First-principles data

[GGA-PBE] MoCr3 [Cmmm], +3% strain applied along the [010] axis: average DOS within approximately ±0.2 eV of the Fermi level = 0.777 states/eV per atom, ⟨vF⟩ = 4.640 10⁵ m/s
[PET-MAD-S 1.6 (machine-learned potential)] cubic perovskite cesium magnesium fluoride: isotropic shear modulus μ (Hill approximation) = 42.80 GPa, E_Hill = 107.6 GPa, single-crystal elastic constant C11 = 113.9 GPa, single-crystal elastic constant C12 = 53.64 GPa, single-crystal elastic constant C44 = 54.17 GPa, ν_VRH = 0.257
[WC] PtCu5 [C2/m], -0.5% strain applied along the [001] axis: average DOS within approximately ±0.2 eV of the Fermi level = 0.313 states/eV per atom, strain energy = 0.186 meV/atom, uniaxial stress (tension positive) = -0.905 GPa
[r2SCAN+rVV10] GaSe (gallium selenide) [P63/mmc]: average DOS within approximately ±0.2 eV of the Fermi level = 0.264 states/eV per atom, ⟨vF⟩ = 9.262 10⁵ m/s
[r2SCAN+rVV10] CuPt-type InGaAs2, -1.5% (0001) biaxial strain, out-of-plane dimension fixed: calculated bandgap = 0.2 eV [experiment: Ga0.5In0.5As (alloy, F-43m): band gap = 0.72 eV (polycrystal, 300 K, direct, n = 5e16 to 2.5e18 cm-3, photoconductivity)]
[GGA-PBE] PtNi [P-3m1]: average DOS within approximately ±0.2 eV of the Fermi level = 1.865 states/eV per atom, ⟨vF⟩ = 2.327 10⁵ m/s, spin polarization near EF = -72.73 %, maximum spin magnetic moment on a single atom = 0.838 μ_B [experiment: Ni0.5Pt0.5 (alloy, Fm-3m): ordered moment = 0.28 μB (for Ni, magnetic diffuse neutron scattering)]
[GGA-PBE] Ca2Co2Ga [C2/c]: maximum spin magnetic moment on a single atom = 0.770 μ_B
[MACE-MPA-0+D3(BJ) (machine-learned potential)] rocksalt calcium selenide [Fm-3m]: average volume per atom = 26 Å³/atom
[r2SCAN+rVV10] AgIn2 [R-3m]: formation energy from the elements = 0.1 eV per atom
[GGA-PBE] Hf3Ni2Si3 [Cmcm], +2% (001) biaxial strain, out-of-plane dimension fixed: average DOS within approximately ±0.4 eV of the Fermi level = 0.495 states/eV per atom, strain energy = 13.87 meV/atom, half-trace of the in-plane stress tensor (compression negative) = 7.266 GPa
[GW (G0W0 from PBEsol)] wurtzite MgTe [P63mc]: calculated minimum direct band gap = 3.481 eV [experiment: band gap = 3.49 eV (β, wurtzite, direct)]
[GGA-PBE] MnRuCo2Pb2 [P-3m1]: net magnetization = 0.9 μB per atom
[SevenNet-0 (machine-learned potential)] SnZr2GeO8 [Pmm2]: formation energy from the elements = -2.3 eV per atom
[GGA-PBE] WMoSe4, free-standing 2D crystal: average in-plane Young's modulus Y2D = 109.7 N/m
[PET-OMat-S (machine-learned potential)] WO3 (tungsten(VI) oxide) [Pm-3m], +2% (001) biaxial strain: average volume per atom = 15 Å³/atom [experiment: unstrained WO3 (P21/c): volume = 13.24 Å³/atom (diffraction)]
[r2SCAN+rVV10] TaNbMo2O11 [R3m] (remark: doubtful: it includes the strain energy of another functional's geometry): formation energy from the elements = -2.5 eV per atom